When Ga2SbP (I-42d) is calculated with HSE06, the computed band gap is 1.62 eV. When ilmenite-type zinc metagermanate (R-3, #148) is calculated with the study of doping limits (r2SCAN, against HSE06's band edges), the upper limit of the Fermi level under n-type doping, measured down from the CBM is 0.16 eV and the EF − EV at the p-type doping limit is 1.80 eV. We ran r²SCAN on Ta4GaB (P4/mcc) and found that its bulk modulus B is 223 GPa. When BaMg2In2 (I4/mmm, #139) is calculated with r²SCAN, the mean formation energy of a set of vacancies is 1.36 eV. We ran r2SCAN+U on Sr8Y3Cu8Nb4O29(BO3) (P1) and found that its bulk modulus B is 124 GPa. Experiment gives CuNbO3 (C2/m) a volume of 13.54 Å³/atom (diffraction). When CuNbO3 (C2/m) is calculated with r2SCAN+U, the volume is 13.8 Å³/atom. When Rb2Nb3Cl9 (C2/m, #12) is calculated with r²SCAN, the self-trapped electron level depth is 0.81 eV, the energy gain on self-trapping of an excess electron is 0.38 eV and the self-trapping energy EST of an electron polaron on a metal or metalloid atom is 0.38 eV. When MgBe2Te3 (Cc, #9) is calculated with r2SCAN+rVV10, the shallow-donor binding energy in the hydrogenic effective-mass approximation is 81.4 meV, the aB* of a hydrogen-like donor is 10.7 Å and the static dielectric constant for point-charge screening is 8.2. We ran r²SCAN on SmSnF7 (P21/c, #14) and found that its formation enthalpy is -3.51 eV/atom. Experiment gives PbS (Fm-3m) a band gap of 0.41 eV (powder, diffuse reflectance). Experiment gives PbS (rocksalt, Fm-3m) a smallest direct gap of 0.41 eV (300 K, direct). When lead monosulfide (Cmcm, #63) is calculated with HSE06, the computed direct band gap is 1.61 eV and the computed Eg^SOC is 1.22 eV. As measured, TlAgSe (Pnma) has a density of 8.93 g/cm³ (TiNiSi type, X-ray diffraction). When TlAgSe (Pnma) is calculated with r2SCAN+rVV10, the crystal density is 8.99 g/cc, the energy above the convex hull of competing phases is -17 meV per atom and the cohesive energy is 3.05 eV/atom. We ran r²SCAN on LiNbN2 (R-3m, #166) and found that its bulk modulus B is 147 GPa.